Task: estimate the HSE06 result for rhombohedral Ba₂BiTaO₆ (space group R3̄, No. 148) (under an applied pressure of 6 GPa).
Answer: onset of strong absorption (10 per μm) 4.233 eV, reflectance at 589 nm 13.88 %, refractive index at 589 nm 2.188, extinction coefficient at 589 nm 0.000, refractive index at 193 nm 2.705 and extinction coefficient at 193 nm 0.929

Q: What does r²SCAN+D3(BJ) give for monoclinic C₄H₂₁NO₆ (space group P2₁/m, No. 11) (remark: doubtful: two programs disagree under rVV10)?
A: The lattice constant a is 7.457 Å, the lattice constant b is 7.899 Å and the lattice constant c is 8.490 Å.
Measurements on it find a = 7.735, b = 8.094, c = 8.698 Å (single crystal, 100 K, single-crystal X-ray diffraction, on the paper's own axes).

Q: What does vdW-DF-C09 give for rhombohedral MgCd₃Te₄ (space group R3m, No. 160)?
A: The volume is 34.4 Å³/atom.

Task: estimate the rVV10 result for triclinic C₁₄H₄Se₁₂ (space group P1̄, No. 2).
Answer: volume 17.3 Å³/atom

Task: estimate the OFR2 result for monoclinic TaMo₂Se₆ (space group Cm, No. 8) (-2.4% biaxial (001) strain at constant perpendicular cell length).
Answer: density of states within about 0.2 eV of the Fermi level 0.429 states/eV per atom

Task: estimate the PBEsol result for hexagonal Na₆FeS₄ (space group P6₃mc, No. 186).
Answer: net moment 0.36 μB/atom

Q: What does PBEsol give for cubic V₆MnCo (space group Pm3̄, No. 200)?
A: The density of states within about 0.2 eV of the Fermi level is 0.918 states/eV per atom.

Q: What does PET-OMat-S (machine-learned potential) give for monoclinic Fe₃Pd (space group P2/m, No. 10)?
A: The shear modulus (Hill average) is 49.01 GPa, the Young's modulus (Hill average) is 132.9 GPa, the Poisson's ratio (Hill average) is 0.356, the longitudinal speed of sound in a polycrystal is 4.980 km/s, the transverse speed of sound in a polycrystal is 2.356 km/s and the elastic Debye temperature is 336.7 K.

Q: What does HSE06 give for monoclinic Sr₃MoS₆ (space group C2/m, No. 12)?
A: The theoretical band gap is 0.57 eV.

Q: What does PBEsol give for orthorhombic YCo₂In (space group Pmma, No. 51)?
A: The volume is 17.2 Å³/atom.

Q: What does PBEsol give for vacancy-ordered double perovskite Cs2TeBr6 (space group Fm-3m) (+0.75% uniaxial strain along [001]) (remark: doubtful)?
A: The hole mass (harmonic mean over directions) is 1.471 m_e.

Q: What does r2SCAN give for Ga2AlB2P5 (space group R3m) (+1% uniaxial strain along [0001])?
A: The hole mass (harmonic mean over directions) is 0.316 m_e, the energy relative to the unstrained cell is 1.255 meV/atom and the uniaxial stress, positive in tension is 2.432 GPa.